Simulation summary

Crystal; Space group; observed; Method; Atomic volume [A^3/atom]
Li3Ta5V3Fe3Co5Si8; R3m; -; r2SCAN; 13.0
triclinic GdGe39AsTe7Se32; P1, no. 1; -; r2SCAN; 25.4
Ca4CdO5; I4/m; -; r2SCAN+rVV10; 13.4
tetragonal K2ZnTe2 (potassium zinc telluride); P4_2/mcm, no. 132; -; r2SCAN+rVV10; 34.5
monoclinic AgBeAlTe3 (silver beryllium aluminum telluride); Cc, no. 9; -; r2SCAN+rVV10; 27.4
orthorhombic Ca4Ti3O10 (calcium titanium oxide); Pmc2_1, no. 26; -; HSE06; 11.6
ScHfN2; P4/nmm; -; r2SCAN; 11.4
Cs2KHgInTeS3; P21/c; -; r2SCAN; 36.3
Ca4Se3S; Pm-3m; -; r2SCAN+rVV10; 25.1
tetragonal thallium indium ditelluride; -; volume = 32.38 Å³/atom (diffraction); HSE06; 34.0
Ag2Mg3Cd2I12; P2/m; -; HSE06; 38.3
monoclinic BaBi2O4 (barium bismuth oxide); C2/m, no. 12; -; r2SCAN+U; 22.1
Sc3ZrN; P63/mmc; -; r2SCAN; 19.1
triclinic Hf3Nb4C5 (hafnium niobium carbide); P-1, no. 2; -; r2SCAN; 13.6
tetragonal Ta6NbPdSe (tantalum niobium palladium selenide); P4/nmm, no. 129; -; rev-vdW-DF2; 17.9
hexagonal CaBi4Si3O13; P6_3, no. 173; -; r2SCAN; 13.5
monoclinic Ba3CaMgSi2N6; Cc, no. 9; -; r2SCAN; 16.7
orthorhombic Ta17Sb3Se4; Cmm2, no. 35; -; r2SCAN; 19.4
hexagonal Sc2O2S (scandium oxysulfide); P6_3/mmc, no. 194; volume = 13.43 Å³/atom (diffraction); r2SCAN; 13.5
rhombohedral BiSb3Te3; R-3m, no. 166; -; r2SCAN+rVV10; 32.9
Ba13Ta16O48; P-6m2; -; r2SCAN; 15.1
orthorhombic Fe2Ni6P (iron nickel phosphide); Cmmm, no. 65; -; LDA; 10.6
Be2TeSe; I-42d; -; r2SCAN; 19.8
BaBi4Ti4O15; Cc; -; r2SCAN; 13.1
hollandite titania; I4/m, no. 87; TiO2 (P42/mnm): volume = 10.41 Å³/atom (diffraction); HSE06; 12.7
RbZn7Sc15HfO32; Cm; -; r2SCANh; 12.2
tetragonal Hf-Ga-Al compound HfGaAl2; P4/mmm, no. 123; -; r2SCAN; 16.6
SrMgHgAs2; P3m1; -; r2SCAN; 25.4
Zn2Ga2S5; P1; -; r2SCAN; 20.6
cubic Cr5O12 (chromium oxide); P2_13, no. 198; -; r2SCAN+U; 15.2
hexagonal GeTe2 (germanium ditelluride); P6_3mc, no. 186; -; r2SCAN+D4; 28.9
trigonal NiMn3Mo2N6 (nickel manganese molybdenum nitride); P-3m1, no. 164; -; r2SCAN; 9.9